r²SCAN gives orthorhombic Cu2GeS3 [Imm2, No. 44] a lattice parameter a of 3.747 Å, a unit-cell edge length b of 11.11 Å and a unit-cell parameter c of 5.278 Å.
r²SCAN gives monoclinic Ta2TiZrSi8 [C2, No. 5] a lattice parameter a of 3.576 Å, a unit-cell edge length b of 14.13 Å and a unit-cell parameter c of 7.192 Å.
GGA-PBEsol predicts that orthorhombic AgCeSi2 [Cmcm, No. 63] has a lattice parameter a of 4.128 Å, a unit-cell edge length b of 17.52 Å, a unit-cell parameter c of 4.130 Å, a D_calc of 6.764 g/cm3, an average nearest-neighbor distance of 2.549 Å and a smallest interatomic separation of 2.302 Å.
r²SCAN predicts that γ-Ta2Ba4O9 [P63/m, No. 176] has a lattice parameter a of 6.099 Å and a unit-cell parameter c of 16.52 Å. When it is measured, a = 6.189, c = 16.128 Å (diffraction).
r²SCAN predicts that Ge substituting for Al (site 3 of 3) in CuAl5 [P-3m1] (1 in 20) has a lattice parameter a of 2.815 Å, a unit-cell parameter c of 13.21 Å, a mean dopant–neighbour distance over the 12 closest atoms of 2.771 Å and a relative change in volume per atom of 0.293 %.
HSE06 gives rhombohedral ordered InP0.75As0.25 [R3m, No. 160] a lattice parameter a of 4.208 Å, a unit-cell parameter c of 41.26 Å, a D_calc of 4.937 g/cm3, an average nearest-neighbor distance of 2.565 Å and a smallest interatomic separation of 2.555 Å.
r²SCAN predicts that iridium at the silicon position (IrSi) (site 3 of 4) in 8H-SiC (12.5% Ir) has a lattice parameter a of 3.073 Å, a unit-cell parameter c of 20.67 Å, a mean dopant–neighbour distance over the 4 closest atoms of 2.042 Å and a relative change in volume per atom of 2.329 %.
r²SCAN gives Au substituting for Ag (site 4 of 7) in Pd3Ag13 [Amm2] (1 in 26) a lattice parameter a of 8.203 Å, a unit-cell edge length b of 7.952 Å, a unit-cell parameter c of 8.221 Å, a mean dopant–neighbour distance over the 12 closest atoms of 2.883 Å and a relative change in volume per atom of 0.048 %.
r²SCAN gives triclinic Pb6MgS7 [P-1, No. 2] a lattice parameter a of 5.923 Å, a unit-cell edge length b of 7.228 Å and a unit-cell parameter c of 9.286 Å.
r²SCAN gives monoclinic Sn2Ti5 [C2/m, No. 12] a lattice parameter a of 9.731 Å, a unit-cell edge length b of 3.804 Å and a unit-cell parameter c of 6.886 Å.
r²SCAN predicts that Ti4Ru2NiAl9 [P4mm] has a lattice parameter a of 3.902 Å and a unit-cell parameter c of 15.49 Å.
r2SCAN+rVV10 predicts that chlorine at the fluorine position (ClF) (3-fold site) in triclinic NiF4 [P-1, No. 2] (1 in 28) has a lattice parameter a of 3.064 Å, a unit-cell edge length b of 3.071 Å, a unit-cell parameter c of 7.919 Å, a mean dopant–neighbour distance over the 3 closest atoms of 2.311 Å and a relative change in volume per atom of 4.098 %.
r²SCAN gives boron at the oxygen position (BO) (next to 1 Al and 2 W) in orthorhombic AlWO4 [Cmmm, No. 65] (6.25% B) a lattice parameter a of 6.322 Å, a unit-cell edge length b of 6.733 Å, a unit-cell parameter c of 2.901 Å, a mean dopant–neighbour distance over the 3 closest atoms of 2.016 Å and a relative change in volume per atom of 3.986 %.
r²SCAN predicts that nickel at the molybdenum position (NiMo) in D019 Co3Mo (1 in 6) (remark: doubtful) has a lattice parameter a of 5.042 Å, a unit-cell parameter c of 4.092 Å, a mean dopant–neighbour distance over the 12 closest atoms of 2.497 Å and a relative change in volume per atom of -0.779 %.
r²SCAN predicts that cadmium at the indium position (CdIn) in tetragonal In2Pd9Sb [P4/mmm, No. 123] (1 in 8) has a lattice parameter a of 3.996 Å, a unit-cell parameter c of 12.05 Å, a mean dopant–neighbour distance over the 12 closest atoms of 2.845 Å and a relative change in volume per atom of -0.035 %.
r²SCAN gives orthorhombic Sn2RbBr5 [Fmmm, No. 69] a lattice parameter a of 11.99 Å, a unit-cell edge length b of 12.00 Å and a unit-cell parameter c of 14.99 Å.
HSE06 predicts that Cs2TlVSe4 [I-42m] has a lattice parameter a of 8.664 Å, a unit-cell parameter c of 7.828 Å, a D_calc of 4.731 g/cm3, an average nearest-neighbor distance of 2.706 Å and a smallest interatomic separation of 2.273 Å.
HSE06 gives bismuth at the gallium position (BiGa) in tetragonal Ga2Se2Te [I41md, No. 109] (1 in 16) a lattice parameter a of 7.409 Å, a unit-cell parameter c of 11.05 Å, a mean dopant–neighbour distance over the 4 closest atoms of 2.872 Å and a relative change in volume per atom of 2.748 %.
r²SCAN gives tetragonal PtRh2Ru [P4mm, No. 99] a lattice parameter a of 2.701 Å, a unit-cell parameter c of 7.724 Å, a D_calc of 14.79 g/cm3, an average nearest-neighbor distance of 2.675 Å and a smallest interatomic separation of 2.650 Å.
GGA-PBEsol gives ruthenium at the rhodium position (RuRh) (next to 6 Al and 3 U) in hexagonal AlRhU [P-62m, No. 189] (11.1% Ru) a lattice parameter a of 6.684 Å, a unit-cell parameter c of 4.157 Å, a mean dopant–neighbour distance over the 9 closest atoms of 2.682 Å and a relative change in volume per atom of -0.210 %.
r²SCAN gives S substituting for As in InAl2P2As [P63mc] (1 in 8) a lattice parameter a of 3.992 Å, a unit-cell parameter c of 19.89 Å, a mean dopant–neighbour distance over the 4 closest atoms of 2.546 Å and a relative change in volume per atom of -0.402 %.
GGA-PBEsol gives a (010) surface slab of NbAgRb2S4 (about 14 Å thick) a lattice parameter a of 5.836 Å, a unit-cell edge length b of 12.04 Å, an average nearest-neighbor distance of 2.565 Å and a distance between the outermost atomic planes of 12.26 Å.
r²SCAN predicts that iron at the indium position (FeIn) (site 3 of 6) in monoclinic In3PAs2 [Pm, No. 6] (8.33% Fe) has a lattice parameter a of 7.355 Å, a unit-cell edge length b of 4.244 Å, a unit-cell parameter c of 10.37 Å, a mean dopant–neighbour distance over the 4 closest atoms of 2.442 Å and a relative change in volume per atom of -2.026 %.
r²SCAN predicts that CaRhAl11 [P-1] has a lattice parameter a of 5.156 Å, a unit-cell edge length b of 6.858 Å and a unit-cell parameter c of 7.152 Å.